{"compound": "InGa3AlP5", "space_group": "R3m", "method": "HISS+SOC", "calculated smallest direct gap [eV]": 2.317}
{"compound": "tetragonal B2NP", "space_group": "No. 115", "method": "DFT (LDA)", "calculated smallest direct gap [eV]": 1.085}
{"compound": "tetragonal Li2ZnSiTe4", "space_group": "No. 121", "method": "DFT (PBEsol)", "calculated smallest direct gap [eV]": 0.950}
{"compound": "trigonal BaZnBiH", "space_group": "No. 156", "method": "DFT (LDA)", "calculated smallest direct gap [eV]": 0.484}
{"compound": "orthorhombic Rb2Cu2SSe", "space_group": "No. 38", "method": "DFT (r2SCAN)", "calculated smallest direct gap [eV]": 1.812}
{"compound": "monoclinic MgAu2SnSe3Te", "space_group": "No. 8", "method": "hybrid DFT (HSE06)", "calculated smallest direct gap [eV]": 0.455, "hole mass (harmonic mean over directions) [m_e]": 0.151}
{"compound": "tetragonal Ca2MgNSb", "space_group": "No. 123", "method": "r²SCAN+SOC", "remark": "doubtful: the gap is so narrow that the bands may be crossed or inverted", "calculated smallest direct gap [eV]": 0.126}
{"compound": "trigonal Sc2InN3", "space_group": "No. 164", "system": "under an applied pressure of 8 GPa", "method": "evGW0@PBEsol", "calculated smallest direct gap [eV]": 3.470}
{"compound": "rhombohedral AgIrS2", "space_group": "No. 160", "method": "DFT (r2SCAN)", "calculated smallest direct gap [eV]": 0.676}
{"compound": "tetragonal MgAt2", "space_group": "No. 137", "method": "optB86b-vdW", "calculated smallest direct gap [eV]": 2.085}
{"compound": "tetragonal Si3Ge2Sn", "space_group": "No. 119", "system": "-2.4% [001] uniaxial strain", "method": "hybrid DFT (HSE06)", "calculated smallest direct gap [eV]": 0.700, "energy relative to the unstrained cell [meV/atom]": 4.386, "uniaxial stress, positive in tension [GPa]": -2.478}
{"compound": "rhombohedral CaSnSe2", "space_group": "No. 166", "system": "keeping the SrSnSe2 lattice", "method": "GW (G0W0@r²SCAN)", "calculated smallest direct gap [eV]": 1.728}
{"compound": "rhombohedral MgInAlO4", "space_group": "No. 160", "system": "+1% [0001] uniaxial strain", "method": "mBJ", "calculated smallest direct gap [eV]": 4.800}
{"compound": "BaMg2P2", "space_group": "I4/mmm", "method": "hybrid DFT (HSE06)", "calculated smallest direct gap [eV]": 1.975}
{"compound": "monoclinic PtPdSe4", "space_group": "No. 14", "system": "(001) biaxial strain, ε = +3%", "method": "M06-2X", "calculated smallest direct gap [eV]": 3.585}
{"compound": "trigonal GaAl3B2P6", "space_group": "No. 156", "method": "DFT (r2SCAN)", "calculated smallest direct gap [eV]": 1.065}
{"compound": "2H-MoTe2", "space_group": "No. 194", "system": "+2% strain along [0001], no Poisson relaxation", "expt.": "unstrained MoTe2 (P63/mmc): smallest direct gap = 1.06 eV (spectroscopic ellipsometry)", "method": "rVV10", "calculated smallest direct gap [eV]": 0.950}
{"compound": "tetragonal AgHg2AlO4", "space_group": "No. 121", "method": "HISS", "remark": "doubtful", "calculated smallest direct gap [eV]": 1.597}
{"compound": "Rb2Mg2PBi", "space_group": "P4mm", "method": "PBEsol+D3", "calculated smallest direct gap [eV]": 0.617}
{"compound": "rhombohedral ScSnSbTe4", "space_group": "No. 160", "system": "+2% [0001] uniaxial strain", "method": "HSEsol", "calculated smallest direct gap [eV]": 0.736}
{"compound": "trigonal Mg3Cd3Se2Te4", "space_group": "No. 156", "system": "+1% (0001) biaxial strain, out-of-plane dimension fixed", "method": "GW (G0W0@r²SCAN)", "calculated smallest direct gap [eV]": 2.039}
{"compound": "tetragonal ThNBr", "space_group": "No. 129", "system": "(001) biaxial strain, ε = -1%", "method": "M05", "calculated smallest direct gap [eV]": 5.132}
{"compound": "trigonal In2AlP2As", "space_group": "No. 156", "system": "(0001) biaxial strain, ε = +0.5%", "method": "RS-DDH", "calculated smallest direct gap [eV]": 1.542}
{"compound": "hexagonal K2HfH6", "space_group": "No. 189", "method": "hybrid DFT (HSE06)", "calculated smallest direct gap [eV]": 5.261}
{"compound": "orthorhombic GaAl4P5", "space_group": "No. 44", "system": "keeping the GaAl4As5 lattice", "method": "DD-r²SCANH", "calculated smallest direct gap [eV]": 2.744}
{"compound": "monoclinic Sn2O3", "space_group": "No. 14", "system": "(001) biaxial strain, ε = -0.75%", "method": "hybrid DFT (HSE06)", "calculated smallest direct gap [eV]": 2.309}
{"compound": "orthorhombic LiMgTlO3", "space_group": "No. 44", "method": "ωB97X", "calculated smallest direct gap [eV]": 7.446}
{"compound": "CaTl2I4", "space_group": "C2/m", "system": "at 3 GPa", "method": "Hartree-Fock", "calculated smallest direct gap [eV]": 8.614}
{"compound": "Ba2NH", "space_group": "P-3m1", "method": "DFT (r2SCAN)", "calculated smallest direct gap [eV]": 1.826}
{"compound": "orthorhombic LiSb3O4Br2", "space_group": "No. 38", "system": "keeping the LiSb3O4Cl2 lattice", "method": "DFT (LDA)", "calculated smallest direct gap [eV]": 2.473}
{"compound": "Tl2Na2TiTe4", "space_group": "C222", "method": "hybrid DFT (HSE06)", "calculated smallest direct gap [eV]": 2.233}
{"compound": "monoclinic Cs2CaZn2Se3S", "space_group": "No. 8", "method": "hybrid DFT (HSE06)", "calculated smallest direct gap [eV]": 2.950}